Simulation summary

polar orthorhombic (Pca21) ZrO2 with Ca on 3.12% of the cation sites and compensating vacancies on 1.56% of the O sites ((111) film at +3% biaxial strain, one quasi-random Zr31CaO63 cell) was studied in DFT-LDA (remark: not checked against measurements), where its a lattice parameter equals 5.264 Å, its unit-cell edge b equals 5.084 Å and its cell parameter c equals 5.092 Å.
Within DFT-LDA, a (001)-oriented TiO$_2$/SnO$_2$ superlattice in the rutile structure ((m, n) = (2, 1) cation layers, stress σ = 0, SG P21/c, ideal rutile basis, a ≤ b) (remark: not checked against measurements; the rutile cell can't hold a distortion that may lower it; its symmetry isn't settled) is found to have a unit cell parameter a of 4.615 Å, a cell parameter along the b axis of 4.615 Å, a unit-cell edge length c of 3.009 Å and a formula-unit volume of 32.04 Å3.
rutile TiO2 ((100) film clamped to the lattice of RuO2, space group Pnn2, the ideal rutile cell's axes) was studied in DFT (PBEsol) (remark: not checked against measurements), where its unit cell parameter a equals 4.578 Å, its cell parameter along the b axis equals 4.466 Å, its unit-cell edge length c equals 3.094 Å and its formula-unit volume equals 31.63 Å3.
Within r2SCAN+rVV10, Hf$_{0.5}$Zr$_{0.5}$O$_2$ (Pca2₁) doped with Si at 3.12% of the cation sublattice (unstressed, disorder represented by a single Zr$_{16}$Hf$_{15}$SiO$_{64}$ quasirandom cell) (remark: not checked against measurements) is found to have an a lattice parameter of 5.244 Å, a unit-cell edge b of 5.022 Å and a cell parameter c of 5.061 Å.
Within r2SCAN meta-GGA, charge-compensated Al/Ga co-doped polar orthorhombic ZrO$_2$ (Pca2_1) with Al on 3.12% and Ga on 3.12% of cation sites and vacancies on 1.56% of O sites (unstressed, disorder represented by a single Zr$_{30}$AlGaO$_{63}$ quasirandom cell) (remark: not checked against measurements) is found to have an a lattice parameter of 5.279 Å, a unit-cell edge b of 5.058 Å and a cell parameter c of 5.087 Å.
HfO$_2$ (Pca2₁) doped with Ce at 6.25% of the cation sublattice ((111) film, -3% biaxial strain, one Hf$_{30}$Ce$_2$O$_{64}$ SQS) was studied in DFT-LDA (remark: not checked against measurements), where its a lattice parameter equals 5.127 Å, its unit-cell edge b equals 4.960 Å and its cell parameter c equals 4.991 Å.
HfO$_2$ in the polar orthorhombic Pca2_1 structure with Zr replacing 25% of the cations, the dopants filling adjacent (001) cation planes of the polar phase in turn (supercell of Hf$_{24}$Zr$_8$O$_{64}$, σ$_{ij}$ = 0 for all components) was studied in HSE06 hybrid DFT, where its a lattice parameter equals 5.250 Å, its unit-cell edge b equals 5.040 Å and its cell parameter c equals 5.067 Å.
L12 VIr$_3$ was studied in r2SCAN meta-GGA, where its unit-cell parameter a equals 3.810 Å. When it is measured, a = 3.81 Å (diffraction).
boron-doped zinc blende AlN, 25 at.% on the cation sublattice (unstressed, disorder represented by a single Al$_{36}$B$_{12}$N$_{48}$ quasirandom cell) was studied in DFT (PBEsol) (remark: not checked against measurements), where its a lattice parameter equals 4.192 Å.
Gd-doped polar orthorhombic ZrO$_2$ (Pca2₁) with Gd on 12.5% of cation sites and charge-compensating vacancies on 3.12% of O sites ((111) film, 0% biaxial strain, one Zr$_{28}$Gd$_4$O$_{62}$ SQS) was studied in r2SCAN meta-GGA (remark: not checked against measurements; a more distorted form of the stress-free polar phase is lower), where its a lattice parameter equals 5.305 Å, its unit-cell edge b equals 5.127 Å and its cell parameter c equals 5.187 Å.
Sn-doped polar orthorhombic (Pca2_1) ZrO$_2$ with Sn on 6.25% of the cation sites and uncompensated vacancies on 3.12% of the O sites (unstressed, disorder represented by a single Zr$_{30}$Sn$_2$O$_{62}$ quasirandom cell) was studied in r2SCAN meta-GGA (remark: not checked against measurements), where its a lattice parameter equals 5.309 Å, its unit-cell edge b equals 5.059 Å and its cell parameter c equals 5.115 Å.
Within DFT (PBEsol), planar-constrained hexagonal h-GaN with 8.33% of the cations replaced by Y (Ga$_{44}$Y$_4$N$_{48}$ SQS supercell, one configuration, coherent with wurtzite (0001) at -1% biaxial strain) (remark: not checked against measurements) is found to have an a lattice parameter of 3.203 Å and a cell parameter c of 5.294 Å.
Within HSE06 hybrid DFT, wurtzite AlN with Fe on 4.17% of the cation sites (stress-free, one quasi-random Al46Fe2N48 cell) (remark: not checked against measurements) is found to have an a lattice parameter of 3.110 Å and a cell parameter c of 4.977 Å.
Within r2SCAN meta-GGA, rhodium silicide [Pnma, #62] is found to have a unit-cell parameter a of 5.548 Å, a unit-cell edge length b of 3.093 Å and a cell parameter along the c axis of 6.380 Å. Measurements on RhSi (Pnma) find a = 5.552, b = 3.064, c = 6.374 Å (single crystal, single-crystal X-ray diffraction, on the paper's own axes).
Within DFT (PBEsol), an anatase cell of 8 TiO$_2$ units with yttrium replacing 1 of the titanium atoms and 1 H in the interstices (stress-free P1 structure, lowest-energy arrangement identified, parent anatase axes, a ≤ b) (remark: not checked against measurements) is found to have a unit cell parameter a of 3.766 Å, a cell parameter along the b axis of 3.800 Å, a unit-cell edge length c of 10.081 Å, a formula-unit volume of 36.06 Å3 and a largest departure of a unit-cell angle from 90° of 0.7 degrees.
wurtzite-structure AlN containing 12.5 at.% calcium and 12.5 at.% zirconium relative to total cations (unstressed, disorder represented by a single Al$_{36}$Ca$_6$Zr$_6$N$_{48}$ quasirandom cell) was studied in r2SCAN+rVV10 (remark: not checked against measurements), where its a lattice parameter equals 3.263 Å and its cell parameter c equals 5.077 Å.
gallium-doped zinc blende Al$_{0.83}$Sc$_{0.17}$N, 8.33 at.% on the cation sublattice (unstressed, disorder represented by a single Al$_{36}$Sc$_8$Ga$_4$N$_{48}$ quasirandom cell) was studied in DFT (PBEsol), where its a lattice parameter equals 4.465 Å.
Within r2SCAN+rVV10, planar-constrained hexagonal h-Al$_{0.83}$Sc$_{0.17}$N with 4.17% of the cations replaced by Gd (unstressed, disorder represented by a single Al$_{38}$Sc$_8$Gd$_2$N$_{48}$ quasirandom cell) (remark: not checked against measurements) is found to have an a lattice parameter of 3.388 Å and a cell parameter c of 4.289 Å.
Within r2SCAN meta-GGA, (Zn, Ta) co-doped layered hexagonal AlN with 25% Zn and 12.5% Ta on the cation sites, layers held flat (unstressed, disorder represented by a single Al$_{30}$Zn$_{12}$Ta$_6$N$_{48}$ quasirandom cell) (remark: not checked against measurements) is found to have an a lattice parameter of 3.360 Å and a cell parameter c of 4.355 Å.
Within r2SCAN meta-GGA, N-substituted o-ZrO$_2$ (Pca2₁, polar) with N on 3.12% of anion sites and compensating vacancies on 1.56% of O sites ((111) film under 0% biaxial epitaxial strain, Zr$_{32}$O$_{61}$N$_2$ cell) (remark: not checked against measurements) is found to have an a lattice parameter of 5.281 Å, a unit-cell edge b of 5.083 Å and a cell parameter c of 5.111 Å.
a superlattice of alternating (111) layers of perovskite SrTiO$_3$ and CaTiO$_3$ (1/3 periodicity in cation planes, stress-free cell, space group P21, pseudocubic frame with a ≤ b ≤ c) was studied in r2SCAN+rVV10 (remark: not checked against measurements), where its unit cell parameter a equals 3.827 Å, its cell parameter along the b axis equals 3.836 Å, its unit-cell edge length c equals 3.836 Å, its formula-unit volume equals 56.32 Å3, its average inter-octahedral bond angle at the shared anions equals 157.7 degrees and its largest departure of a unit-cell angle from 90° equals 0.5 degrees.
anatase TiO$_2$ with 3 Ti replaced by Ga plus 1 Ga interstitial per 12 f.u. (stress-free P1 structure, lowest-energy arrangement identified, parent anatase axes, a ≤ b) was studied in DFT (PBEsol) (remark: not checked against measurements), where its unit cell parameter a equals 3.815 Å, its cell parameter along the b axis equals 3.823 Å, its unit-cell edge length c equals 9.540 Å, its formula-unit volume equals 34.78 Å3 and its largest departure of a unit-cell angle from 90° equals 0.2 degrees.
Within r2SCAN meta-GGA, Sr-doped polar orthorhombic Hf$_{0.5}$Zr$_{0.5}$O$_2$ (Pca2₁) with Sr on 3.12% of cation sites and charge-compensating vacancies on 1.56% of O sites ((111) film, +3% biaxial strain, one Zr$_{16}$Hf$_{15}$SrO$_{63}$ SQS) (remark: not checked against measurements) is found to have an a lattice parameter of 5.346 Å, a unit-cell edge b of 5.125 Å and a cell parameter c of 5.148 Å.
zinc blende GaN with Zn on 16.7% of the cation sites and Zr on 16.7% of the cation sites (stress-free, one quasi-random Ga32Zn8Zr8N48 cell) was studied in r2SCAN+rVV10 (remark: not checked against measurements), where its a lattice parameter equals 4.586 Å.